PbCaTi2O6 in Pmm2 by DFT (PBEsol) -> density 5.772 g/cm³, mean distance to the nearest neighbour 1.964 Å, lattice constant a 3.758 Å, lattice constant b 7.595 Å, mean distance from the Pb site to its 12 nearest neighbours 2.894 Å
La3YO6 in Cm by DFT (LDA) -> formation energy -3.8 eV/atom
WMoS2Se2, free-standing 2D crystal, both in-plane lattice constants changed by +2.25% by Stillinger-Weber (force field) -> energy relative to the unstrained cell 12.89 meV/atom, mean in-plane stress, positive in tension 2.920 N/m
Hg3Cd4SeTe6 in Cm by PET-MAD-S 1.6 (machine-learned potential) (remark: without LO-TO splitting) -> highest zone-center phonon 167 cm-1
Hg4Sn2S5Te in P3m1, at 1 GPa by DFT (r2SCAN) -> change in volume -1.452 %
rock-salt PbSe, -3% [111] uniaxial strain, lateral dimensions fixed by GFN1-xTB (tight binding) -> energy relative to the unstrained cell 8.943 meV/atom, uniaxial stress, positive in tension -3.730 GPa
ThNi2Ge2 in I4/mmm, +0.75% biaxial strain in the (001) plane by DFT (PBEsol) -> density of states within about 0.2 eV of the Fermi level 0.552 states/eV per atom, energy relative to the unstrained cell 1.412 meV/atom, mean in-plane stress, positive in tension 1.712 GPa
Ga2AlN3 in P3m1, -1.2% biaxial strain in the (10-10) plane by HSE06@PBE -> theoretical smallest direct gap 3.541 eV [measured: Ga2AlN3 (alloy, P63mc): band gap 4.09 eV (film, photoluminescence peak)]
CsLaZr2O6 in Amm2, -2% uniaxial strain parallel to [010] by DFT (PBE) -> longest distance from Cs to its first shell of neighbours 3.711 Å, mean transverse strain 0.497 %
Ti2Nb3N5 in R-3m, -0.5% biaxial strain parallel to (11-20) by MACE-MPA-0 (machine-learned potential) -> volume 10 Å³/atom
In2Al2N3P in Pmm2, at the lattice parameters of Ga2Al2N3P by DFT (LDA) -> mean distance to the nearest neighbour 1.940 Å, mean distance from the In site to its 4 nearest neighbours 2.125 Å
MgZnO2 in Cm by rigid-ion Morse (force field) -> volume 12 Å³/atom
HfTa2C3 in C2/m, -3% uniaxial strain parallel to [010] by PET-OMat-S (machine-learned potential) -> volume 11 Å³/atom
Y2InGaO6 in P-6m2, +2% uniaxial strain along [1-100] by PET-OMat-S+D3(BJ) (machine-learned potential) -> energy relative to the unstrained cell 2.565 meV/atom, uniaxial stress, positive in tension 3.013 GPa
Ge2Y2Te5 in P-3m1, -0.5% uniaxial strain along [1-100] by rev-vdW-DF2 -> hole mass (harmonic mean over directions) 0.462 m_e, energy relative to the unstrained cell 0.143 meV/atom, uniaxial stress, positive in tension -0.289 GPa
ZrNbCN in P4/mmm, +1.2% biaxial strain parallel to (001) by PET-OMat-S (machine-learned potential) -> energy relative to the unstrained cell 6.306 meV/atom, mean in-plane stress, positive in tension 6.903 GPa